## MnPdH3 in C2/c
DFT (r2SCAN) results
average volume per atom: 8.3 A^3/atom

## K2MnF6 in P63mc
DFT (r2SCAN) results
average volume per atom: 14.3 A^3/atom

## YFe$_2$O$_4$ in C2/m
r²SCAN+U results
average volume per atom: 12.6 A^3/atom

## SnReF$_6$ in Fm$\bar{3}$m
DFT (r2SCAN) results
average volume per atom: 20.4 A^3/atom

## Cd$_2$(CN$_2$)F$_2$ in C2/m
DFT (r2SCAN) results
average volume per atom: 14.5 A^3/atom

## Li$_5$CuO$_4$ in C2/m
DFT (r2SCAN) results
average volume per atom: 9.3 A^3/atom

## Sr$_2$AlSbO$_6$ in R$\bar{3}$
DFT (r2SCAN) results
average volume per atom: 11.7 A^3/atom

## AgTaCl7 in Imma
r²SCAN+rVV10 results
average volume per atom: 27.0 A^3/atom

## Zn$_2$NCl in Pna2$_1$
DFT (PBE) results
average volume per atom: 17.9 A^3/atom

## TlInP$_2$Se$_6$ in P$\bar{1}$
DFT (r2SCAN) results
average volume per atom: 28.2 A^3/atom
observed: volume 26.06 Å³/atom (175 K, diffraction)

## Cu$_4$TiTe$_4$ in R3m
DFT (r2SCAN) results
average volume per atom: 23.5 A^3/atom

## γ-Mg$_2$GeO$_4$
DFT (r2SCAN) results
average volume per atom: 10.0 A^3/atom
observed: volume 10.01 Å³/atom (diffraction)

## ThI2Br2 in I-4, No. 82
r²SCAN+rVV10 results
average volume per atom: 35.6 A^3/atom

## LiAgO$_2$ in C2/m
DFT (r2SCAN) results
average volume per atom: 10.9 A^3/atom

## ZnNi$_2$TeO$_6$ in R3
DFT (r2SCAN) results
average volume per atom: 10.5 A^3/atom

## MnPd2Zn in I4/mmm
DFT (PBE) results
average volume per atom: 14.6 A^3/atom